Calculations on cubic Al<sub>2</sub>NiFe (Fm-3m) with r²SCAN yield a cell volume per atom of 11.8 Å3/atom.
Calculations on cubic antiperovskite Ca<sub>3</sub>PN with r²SCAN yield a cell volume per atom of 20.8 Å3/atom. Experiment gives Ca3PN (Pm-3m) a volume of 21.16 Å³/atom (diffraction).
Calculations on orthorhombic Nb<sub>2</sub>Sr<sub>3</sub>As<sub>4</sub> (Pmc2<sub>1</sub>) with r²SCAN yield a cell volume per atom of 26.7 Å3/atom.
With r2SCAN+U+rVV10, we obtain for rhombohedral Be<sub>2</sub>CoB<sub>2</sub>O<sub>6</sub> (R-3) a cell volume per atom of 9.0 Å3/atom.
With r²SCAN, we obtain for tetragonal Ti<sub>2</sub>AlN<sub>3</sub> (P4/mmm) a cell volume per atom of 9.2 Å3/atom.
Calculations on Nb2Si2SbTe (P4mm) with r²SCAN yield a cell volume per atom of 18.8 Å3/atom.
With r²SCAN, we obtain for monoclinic TiFeBa<sub>3</sub>N<sub>4</sub> (C2/c) a cell volume per atom of 19.7 Å3/atom.
With r²SCAN, we obtain for monoclinic W<sub>4</sub>Ge<sub>3</sub> (P2<sub>1</sub>/m) a cell volume per atom of 19.4 Å3/atom.
With optB86b-vdW, we obtain for orthorhombic CuTe<sub>2</sub>Cl (Pcca) a cell volume per atom of 26.4 Å3/atom. Experimentally, CuTe2Cl (P21/c) has a volume of 27.39 Å³/atom (diffraction).
With r²SCAN, we obtain for hexagonal Ti<sub>3</sub>B<sub>4</sub>C (P6<sub>3</sub>/mmc) a cell volume per atom of 8.9 Å3/atom.
Calculations on trigonal CuSe (copper monoselenide) (P-3m1) with r2SCAN+rVV10 yield a cell volume per atom of 19.4 Å3/atom. As measured, CuSe (P63/mmc) has a volume of 19.31 Å³/atom (diffraction).
Calculations on monoclinic Ni<sub>3</sub>Bi<sub>4</sub>S<sub>9</sub> (C2/m) with r2SCAN+rVV10 yield a cell volume per atom of 20.8 Å3/atom.